## ordered NbS$_{0.5}$Se$_{0.5}$Te (P3m1, No. 156), P3m1 ordered phase, 8% dissimilar pairs
rev-vdW-DF2 results
density of states within about 0.4 eV of the Fermi energy: 0.729 states/eV per atom

## C$_{28}$H$_{15}$N$_{5}$ (P-1, No. 2), pressure: 1.5 GPa
r2SCAN+D3(BJ) results
average volume per atom: 9 A^3/atom
expt.: C28H15N5 (P-1) at ambient pressure: volume 10.91 Å³/atom (293 K, diffraction)

## CoPt$_{2}$Pd$_{5}$ (I4/mmm, No. 139), AFM, alternating (001) planes
DFT (PBEsol) results
total magnetic moment per atom: 0.0 μ_B/atom

## BaFeSeO6 (P312, #149)
hybrid DFT (HSE06) results
hole effective mass m$_{h}$* harmonically averaged over directions: 2.374 m₀
maximum local spin moment: 1.946 μB

## NbW2Co4 (I4mm)
WC results
density of states within about 0.2 eV of the Fermi energy: 1.292 states/eV per atom
spin polarisation in the vicinity of the Fermi level: -37.36 %
maximum local spin moment: 1.508 μB

## K2NiF4-type rubidium tetrafluorozincate (I4/mmm, No. 139)
hybrid DFT (HSE06) results
average electron effective mass: 0.48 m₀

## CdMnSSe (Pmm2, No. 25), AFM, alternating (010) planes
DFT (PBEsol) results
average volume per atom: 24 A^3/atom

## K2NiF4-type Rb$_{2}$NiF$_{4}$, parallel spins
EV93 results
total magnetic moment per atom: 0.3 μ_B/atom

## PdInSn$_{4}$ (P4/mmm, No. 123)
DFT (PBEsol) results
remark: without LO-TO splitting
highest Γ-point phonon frequency: 146 cm-1

## InGa4AlP6 (Pmm2), +1% uniaxial strain along [001]
B3PW91 results
theoretical energy gap: 2.6 eV

## NaCu$_{2}$VSe$_{4}$ (P-42m, No. 111)
MACE-MPA-0 (machine-learned potential) results
elastic stiffness c11: 43.46 GPa
elastic stiffness c12: 6.51 GPa
elastic stiffness c13: 7.89 GPa
elastic stiffness c33: 27.62 GPa
elastic stiffness c44: -2.49 GPa

## Au$_{2}$AgCu$_{2}$In (P-6m2, No. 187)
AM05 results
density of states within about 0.2 eV of the Fermi energy: 0.300 states/eV per atom

## YIn$_{3}$B$_{4}$O$_{12}$ (R32, No. 155), pressure: 16 GPa
hybrid DFT (HSE06) results
theoretical lowest direct bandgap: 6.152 eV

## V7AlN2 (Fm-3m)
BEEF-vdW results
average volume per atom: 12 A^3/atom

## C$_{28}$H$_{22}$O$_{2}$S$_{4}$ (P2$_{1}$/c, No. 14), pressure: 1 GPa
r2SCAN+D3(BJ) results
lowest Γ-point phonon frequency excluding acoustic modes (imaginary reported as negative): 17.20 cm-1

## CrPt7 (I4/mmm), +3% uniaxial strain along [001]
revTPSS results
total magnetic moment per atom: 0.4 μ_B/atom